{"compound": "alpha-PbO2", "system": "+1.6% uniaxial strain along [001]", "method": "r2SCAN meta-GGA", "unit cell dimension a [Å]": 5.009, "b-axis lattice constant [Å]": 5.954, "cell length c [Å]": 5.577, "density ρ [g/cm^3]": 9.552, "average nearest-neighbor distance ⟨d_NN⟩ [Å]": 2.143, "shortest O–X distance (X in the first shell) [Å]": 2.143, "expt.": "PbO2 (Pbcn): a = 4.948, b = 5.951, c = 5.497 Å (diffraction, on the paper's own axes); unstrained PbO2 (α (columbite type), Pbcn): density = 9.75 g/cm³"}
{"compound": "HgRh3La2", "space_group": "R-3m", "method": "r2SCAN meta-GGA", "V/N [A^3/atom]": 20.1}
{"compound": "CoTaGe", "space_group": "P4222", "method": "MACE-MPA-0 (machine-learned potential)", "bulk elastic modulus [GPa]": 158}
{"compound": "AgGdS2", "space_group": "I41md", "method": "PET-OMat-S (machine-learned potential)", "remark": "without LO-TO splitting", "top zone-centre optical mode [1/cm]": 281}
{"compound": "Au5Co2Si", "space_group": "Pbam", "method": "PET-OMat-S (machine-learned potential)", "lowest optical phonon frequency at Γ (imaginary shown as negative) [1/cm]": 18.87}
{"compound": "alpha-MnMoO4-type VCrO4", "method": "HSE06 hybrid DFT", "largest local spin magnetic moment μ_spin [μB]": 2.826, "expt.": "VCrO4 (Cmcm): ordered moment = 2.1 μB (for Cr, 4.2 K)"}
{"compound": "MoCr5", "space_group": "Cmmm", "method": "DFT-LDA", "formation enthalpy [eV/atom]": 0.07}
{"compound": "ZrNi2Si2", "space_group": "I4/mmm", "system": "-1% biaxial strain in the (100) plane", "method": "HSE12", "V/N [A^3/atom]": 13.3, "expt.": "unstrained ZrNi2Si2 (I4/mmm): volume = 13.61 Å³/atom (diffraction)"}
{"compound": "Ni5Mn", "space_group": "P-62m", "system": "-1.5% biaxial strain in the (0001) plane", "method": "MEAM (force field)", "strain energy E_s [meV atom⁻¹]": 6.458, "mean biaxial stress (tension positive) [GPa]": -6.397}
{"compound": "ordered NbSnS3.5Se0.5", "space_group": "P3m1", "method": "r2SCAN+rVV10", "bulk elastic modulus [GPa]": 40}
{"compound": "HgK4P2", "space_group": "R-3m", "method": "r2SCAN meta-GGA", "unit cell dimension a [Å]": 5.654, "cell length c [Å]": 27.13, "density ρ [g/cm^3]": 2.778, "average nearest-neighbor distance ⟨d_NN⟩ [Å]": 2.913, "expt.": "a = 5.671, c = 26.977 Å (diffraction)"}
{"compound": "Ga2In", "space_group": "I4/mmm", "system": "+2% uniaxial strain along [100]", "method": "HSE06 hybrid DFT", "remark": "doubtful: the k-mesh, or the interpolation on it, may be too coarse", "electronic density of states near the Fermi level (within about 0.2 eV) [states/eV per atom]": 0.314, "mean Fermi speed [10⁵ m/s]": 13.10}
{"compound": "HfZn3Ga3", "space_group": "R-3m", "system": "-1.5% biaxial strain in the (0001) plane, other dimensions held", "method": "HSE06 hybrid DFT", "electronic density of states near the Fermi level (within about 0.2 eV) [states/eV per atom]": 0.212, "strain energy E_s [meV atom⁻¹]": 6.155, "mean biaxial stress (tension positive) [GPa]": -3.813}
{"compound": "kesterite ZnCu2GeTe4", "method": "MS-B86bl", "remark": "doubtful: it includes the strain energy of another functional's geometry", "formation enthalpy [eV/atom]": -0.17}
{"compound": "TiSn2O4", "space_group": "P42/mbc", "method": "DD-RSH-CAM", "calculated minimum direct band gap [eV]": 2.301, "expt.": "optical gap = 1.5 eV (roughly, the onset of the photovoltage, at an unstated temperature, by surface photovoltage spectroscopy, on a powder)"}
{"compound": "CoAuMnGe", "space_group": "F-43m", "system": "on the lattice of MnRhCoGe", "method": "HSE06 hybrid DFT", "calculated energy gap [eV]": 0.00}